DFT results

formula; symmetry; case; functional; remark; result; measured
simple cubic elemental bismuth; -; -; r²SCAN; -; volume 34.4 A^3/atom; Bi (R-3m): volume 35.07 Å³/atom (78 K, diffraction)
ordered Ta0.5Nb0.5N; Pmc21; -; PBE; -; enthalpy of formation -0.80 eV atom⁻¹; -
NaCl-type rubidium bromide(001); -; slab thickness = 17.0 Å; SCAN; -; EA 1.20 eV; -
FeCo2; P-3m1; -; PBEsol; -; "electronic DOS in a window of about ±0.2 eV centered on the Fermi energy 1.085 states/eV per atom; mean Fermi speed 2.895 10⁵ m/s; spin polarization near the Fermi level -50.30 %; maximum atom-resolved spin moment 2.328 μB"; -
LiNbO3-type lithium metatantalate(11-20); -; slab thickness = 10.3 Å; PBE0@PBE; -; calculated Eg 6.05 eV; bulk LiTaO3 (R3c): optical gap 4.64 eV (single crystal, optical absorption)
ZnCd2Se2Te; P3m1; Bi substituting for Se (next to 4 Cd), 25% Bi; RPBE; -; calculated energy of the lowest unoccupied state relative to the highest occupied state 0.000 eV; -
Mg2Zn2S3Se(11-20); P3m1; slab thickness = 5.9 Å; SevenNet-l3i5 (machine-learned potential); -; surface energy γ 0.49 J/m²; -
TaWMo(010); Fmm2; slab thickness = 9.2 Å; PBE; -; work function Φ 4.64 eV; -
CoWP(010); Pnma; slab thickness = 7.5 Å; r²SCAN; doubtful: it includes the strain energy of another functional's geometry; surface energy γ 2.65 J/m²; -
PdNiSi2(010); Pmmn; slab thickness = 4.9 Å; r²SCAN; -; electronic DOS in a window of about ±0.2 eV centered on the Fermi energy 0.373 states/eV per atom; -
SrZn2Sb2(11-20); P-3m1; slab thickness = 4.5 Å; AM05; doubtful: it includes the strain energy of another functional's geometry; surface energy γ 0.46 J/m²; -
cristobalite-type germanium oxide(001); P41212; slab thickness = 12.6 Å; PBEsol; -; EA 5.95 eV; -
InAlO3; R32; Pb substituting for In, 1 in 8; vdW-DF-cx; -; "calculated max. energy gap near EF 1.050 eV; calculated energy of the lowest unoccupied state relative to the highest occupied state 0.000 eV"; -
Cd2Zn3S3Se2; R3m; -; PET-OMat-S (machine-learned potential); -; volume 23.9 A^3/atom; -
Y2AlSi2; Immm; (100) surface, 6.1 Å film; r²SCAN; -; work function Φ 3.66 eV; -
InAlPAs(11-20); R3m; slab thickness = 6.2 Å; RPBE+D3; -; ionization energy 5.19 eV; -
galena (PbS); Fm-3m; -; rVV10; -; "D_calc 7.252 g/cm³; mean NN distance 3.014 Å; unit-cell edge length a 6.029 Å; avg. distance from S to its 4 NNs 3.014 Å"; density 7500 kg/m³ (cubic, 299 K), a = 5.934 Å (powder diffraction file)
diamond-cubic Ge; Fd-3m; (111) surface, 9.9 Å film, hydrogen-capped; PBEsol; -; "slab thickness between the outermost non-H nuclei 7.280 Å; minimum pair distance r_min (H atoms omitted) 2.449 Å"; -
CdI2-type hafnium disulphide; -; 2D slab, 1L; PBE+D3(BJ); -; "mean NN distance 2.541 Å; thickness d from the bottommost to the topmost atom 2.907 Å; unit-cell edge length a 3.610 Å"; -
ordered Hf0.5Ti0.5Si2; P-1; neutral vacant silicon site (Va_{Si}) (next to 2 Hf, 2 Si and 4 Ti), supercell of 36 atoms; PBEsol; -; electronic DOS in a window of about ±0.4 eV centered on the Fermi energy 0.269 states/eV per atom; -
PbSnI6; R3; 2D slab, 1L; optB88-vdW; -; EA 5.62 eV; -
PbSnO2; P4/nmm; 2D slab, 4-layer-thick film; PBE0@PBE; -; calculated Eg 1.95 eV; -
TaIrSi2(100); Pmn21; slab thickness = 4.1 Å; PBEsol; doubtful: it includes the strain energy of another functional's geometry; surface energy γ 1.61 J/m²; -
fcc copper(110); -; slab thickness = 11.3 Å; PBE; doubtful: it includes the strain energy of another functional's geometry; surface energy γ 1.71 J/m²; Cu (Fm-3m): mean surface energy 1.67 J/m²
ordered GaAs0.8Sb0.2; R3m; -; PBE; -; "unit-cell edge length a 4.134 Å; cell parameter along the c axis 50.64 Å; D_calc 5.118 g/cm³; mean NN distance 2.504 Å; shortest nearest-neighbor distance 2.479 Å"; -
cadmium(II) selenide; -; (10-10)-oriented film, thickness ≈ 11 Å; HSE06; -; ionization energy 6.21 eV; -
cadmium(II) oxide; Fm-3m; -; MACE-MPA-0 (machine-learned potential); -; compression modulus 123 GPa; bulk modulus 140 GPa
BST 50/50; Fm-3m; -; PBEsol; doubtful: the cell and its end members may not have kept one structure; mixing energy relative to SrTiO3 and BaTiO3 in the I4/mcm structure 8.129 meV atom⁻¹; -
Hf2TiMoC4; C2/m; -; PET-OMat-S (machine-learned potential); -; compression modulus 261 GPa; -
ordered ZnS0.625Se0.375; P3m1; -; MACE-MPA-0 (machine-learned potential); -; "Voigt–Reuss–Hill shear modulus 29.24 GPa; aggregate Young's modulus Y (VRH) 76.08 GPa; single-crystal elastic constant C11 104.8 GPa; single-crystal elastic constant C12 49.24 GPa; single-crystal elastic constant C13 35.48 GPa; single-crystal elastic constant C33 123.7 GPa"; -
Li5NCl2(11-20); R-3m; slab thickness = 3.6 Å; r²SCAN; -; surface energy γ 0.40 J/m²; -
HfZr3CN3; I4mm; -; PET-OMAD-S (machine-learned potential); -; enthalpy of formation -1.75 eV atom⁻¹; -